DFT results

Calculations on Li4P2O7 (P-1) with G0W0@r2SCAN yield an offset of the lowest direct bandgap above the fundamental bandgap in one-shot GW before excitonic corrections of 0.03 eV.

With DFT-r2SCAN, we obtain for a neutral Se vacancy in Sc6SiSe5 (C2/m) a net moment change per monovacancy (ΔM_vac) of 0.00 μ_B.

Calculations on Eu2H3I (P-3m1) with r2SCAN+rVV10 (remark: the magnetic order is undecided) yield a max. atomic moment of 6.66 μ_B, a volume magnetization μ0M of 1.51 T and an E(lowest non-FM order) − E(FM) of 1 meV per magnetic atom.

Calculations on the (20-21) surface plane of WC-type MoC with DFT-r2SCAN yield a surface energy per unit area of 3.42 J m-2.

Calculations on the (11-26) surface plane of LaGd2Ni9 (R-3m) with DFT-r2SCAN yield a surface energy per unit area of 1.65 J m-2.

With DFT-HSE06, we obtain for AgIn3P2Se2 (P-4m2) a calculated Eg^dir of 0.94 eV.

Calculations on the (10-2) surface plane of Li2C2O4 (P21/c) with DFT-r2SCAN yield a surface energy per unit area of 0.42 J m-2.

With r2SCAN+rVV10, we obtain for CaZn2Si2 (I4/mmm) a calculated density of 4.26 g/cm³, a ΔE vs. competing phases of 7 meV per atom, a cohesive energy of 3.39 eV per atom and a density of states at the Fermi level of 0.15 per eV per atom.

Calculations on TaNbTe4 (P1) with r2SCAN+rVV10 yield a calculated density of 8.15 g/cm³, a ΔE vs. competing phases of 8 meV per atom, a cohesive energy of 4.67 eV per atom and a density of states at the Fermi level of 0.36 per eV per atom.

With DFT-r2SCAN, we obtain for the (110) surface plane of Sm2Ta3O8S2 (Pbam) (remark: may be polar) a surface energy per unit area of 1.15 J m-2.

With r2SCAN+rVV10, we obtain for the (150) surface plane of CaAu (Cmcm) a work function Φ of 3.03 eV.

With DFT-r2SCAN, we obtain for the (001) surface plane of Nd2AlGe2As4 (C2/m) (remark: on (001), nearest to As) an Ea(H2(g) dissociative adsorption, r2SCAN) of 1.281 eV and a r2SCAN TS energy for H2 dissociation relative to the gas-phase molecule and clean surface of 1.28 eV.

With r2SCAN+rVV10, we obtain for sudovikovite (PtSe2) a shear modulus μ of 30 GPa and a Young's modulus of 75 GPa.

Calculations on chalcopyrite CuBS2 with DFT-HSE06 yield a calculated Eg^dir of 2.77 eV. Experiment gives it a band gap of 3.61 eV (powder, UV-Vis diffuse reflectance).

Calculations on the (110) surface plane of ZrWTc2 (Fm-3m) with DFT-r2SCAN yield a work function Φ of 4.45 eV.

With DFT-r2SCAN, we obtain for Ni7SnP2 (I4/mmm) an E_form of -0.41 eV per atom.

With DFT-r2SCAN, we obtain for orthorhombic CaVO3 (Pnma) a volume of 10.7 A^3/atom.

With r2SCAN+D4, we obtain for BiSb7Te12 (C2/m) a shear modulus μ of 18 GPa and a Young's modulus of 45 GPa.

With DFT-r2SCAN, we obtain for HfZr2Mn9 (P3m1) a max. atomic moment of 4.04 μ_B, a volume magnetization μ0M of 0.00 T, a magnitude of the spin polarisation of the Fermi-level density of states of 0.00 % and an E(lowest non-FM order) − E(FM) of -192 meV per magnetic atom.

Calculations on the (0001) surface plane of Sc2Ni3Si (P63/mmc) with RPBE yield a CO adsorption energy (RPBE) of -1.27 eV.

With DFT-r2SCAN, we obtain for the (20-23) surface plane of Zr4SiC3 (P63/mmc) a surface energy per unit area of 2.30 J m-2.

Calculations on Ta8Au (I4/mmm) with DFT-r2SCAN yield an incompressibility of 208 GPa.

Calculations on Ca7MgF16 (Fm-3m) with PBE0 yield an E_form of -4.01 eV per atom.

With DFT-r2SCAN, we obtain for the (010) surface plane of ScPd2Sn2 (Pmmn) a surface energy per unit area of 0.98 J m-2.